α-B (R-3m), -0.8% uniaxial strain along [11-20] / HSE03 / calculated min. direct gap: 2.183 eV / directional harmonic mean hole mass ⟨1/m$_{h}$*⟩⁻¹: 0.268 m_0; vs measured: B (amorphous): smallest direct gap 2.08 eV (298 K, onset of direct absorption, tentative assignment, 0.37 um film, optical absorption); unstrained B (β-rhombohedral, R-3m): hole mass 1.8 m_e
In$_{2}$Ga$_{5}$P$_{3}$As$_{4}$ (R3m), pressurized to 3 GPa / DFT-LDA / calculated min. direct gap: 0.260 eV
Ge$_{3}$Si$_{3}$N$_{8}$ (R3), under uniaxial strain of -3% in the [0001] direction / evGW@r2SCAN / calculated min. direct gap: 5.594 eV
K$_{8}$NaLi$_{3}$As$_{4}$ (Imm2) / evGW0@PBEsol / calculated min. direct gap: 0.954 eV
Ruddlesden-Popper strontium orthostannate (I4/mmm) / vdW-DF-cx / calculated min. direct gap: 3.133 eV; vs measured: Sr2SnO4 (Cmce): optical gap 4.6 eV (roughly, at an unstated temperature, by optical absorption)
Pb$_{7}$Se$_{5}$Te$_{2}$ (R3m) / HSE / calculated min. direct gap: 1.666 eV
Zr$_{2}$TiS$_{2}$Se$_{4}$ (P3m1), biaxially strained by +1% in the (0001) plane / HSEsol / calculated min. direct gap: 0.848 eV
C$_{26}$H$_{12}$Se$_{8}$ (P$\bar{1}$) / HSE06+D3(BJ) / calculated min. direct gap: 2.478 eV